Calculated properties

[SevenNet-l3i5 (machine-learned potential)] MgSnZn4O6 in #143: volume = 13.5 Å³/atom
[r²SCAN] Li2Ge2Te3 in #12: volume = 28.7 Å³/atom
[LDA] HfZr4Hg in #123: energy of formation = -0.13 eV/atom
[mBJ] ordered In0.5Al0.5Sb in #160, +1% biaxial strain in the (0001) plane: mean electron mass = 0.07 m_e
[mTASK] rocksalt AlP in #225: calculated band gap = 0.00 eV; vs observed: AlP (F-43m): band gap 2.45 eV (300 K)
[rVV10] USSe in #62, +1.5% uniaxial strain along [100]: density of states within about 0.4 eV of the Fermi level = 1.401 states/eV per atom, spin polarisation near the Fermi level = 96.92 %, largest spin moment on one atom = 1.919 μB
[AM05] Cu6Sn in #166: density of states within about 0.2 eV of the Fermi level = 0.290 states/eV per atom
[SevenNet-l3i5 (machine-learned potential)] Ti3Pt in #221 (remark: without LO-TO splitting): top optical phonon = 145 cm-1
[PET-OMAD-S (machine-learned potential)] In2O3 in #60: volume = 12.4 Å³/atom; vs observed: In2O3 (R-3c): volume 12.61 Å³/atom (diffraction)
[rVV10] C16H8Br2P2O2 in #14 (remark: doubtful: the cells may differ in a second way, such as a distortion that only some of them made, so their differences needn't come from the stated change): bulk modulus = 16 GPa
[HSEsol] C49 TiSi2 in Cmcm: calculated band gap = 0.00 eV; vs observed: band gap 0 eV (C49, metallic, no gap)
[MACE-MPA-0+D3(BJ) (machine-learned potential)] C3H3IN2O3 in #11, at 1.5 GPa: volume = 12.9 Å³/atom
[PBEsol] Ti3Pt3Ge2Si in Imm2, +0.8% biaxial strain in the (001) plane: volume = 17.1 Å³/atom
[HSE06] rocksalt HfN: density of states within about 0.2 eV of the Fermi level = 0.265 states/eV per atom, mean Fermi velocity = 12.40 10⁵ m/s, shear modulus (Hill average) = 169.0 GPa, Young's modulus (Hill average) = 423.8 GPa, elastic constant C11 = 618.8 GPa, elastic constant C12 = 121.2 GPa; vs observed: shear modulus 202 GPa (cubic), Young's modulus 411 GPa (rock salt), C11 679 GPa (rock salt), C12 119 GPa (rock salt)
[HISS] SrMnNiGe2 in #5: calculated band gap = 0.00 eV
[r²SCAN] ordered Ge0.5Sn0.5Ti2C2 in #82: calculated smallest direct gap = 0.672 eV
[rev-vdW-DF2] Hf2SnS5Se in #156, -1.5% biaxial strain in the (0001) plane (remark: doubtful: the gap is so narrow that the bands may be inverted): mean electron mass = 0.45 m_e
[r2SCAN+D3(BJ)] Ti5S6Te4 in P3m1, on the lattice of Hf5S6Te4: mean distance to the nearest neighbour = 2.557 Å, mean distance from the Ti site to its first shell of neighbours = 2.462 Å
[PBEsol+SOC] Fe2AsTe in #194: net moment = 0.51 μB/atom
[PBEsol] U3ReO12 in #229: energy of formation = -2.68 eV/atom
[M11] Cd4ZnSTeSe3 in C2, +2.4% uniaxial strain along [010]: calculated smallest direct gap = 6.551 eV
[HSE06] TaCoSe5 in #63, +1.5% uniaxial strain along [100]: calculated band gap = 0.00 eV
[PET-MAD-S 1.6 (machine-learned potential)] KLaCl4 in #123, on the lattice of KLaBr4: elastic constant C44 = 2.11 GPa, Poisson's ratio (Hill average) = 0.275
[PBEsol+DMFT] NaLi2CrF6 in #148: largest lasting moment of a d shell in the paramagnet = 2.936 μB, largest instantaneous moment of a d shell = 3.018 μB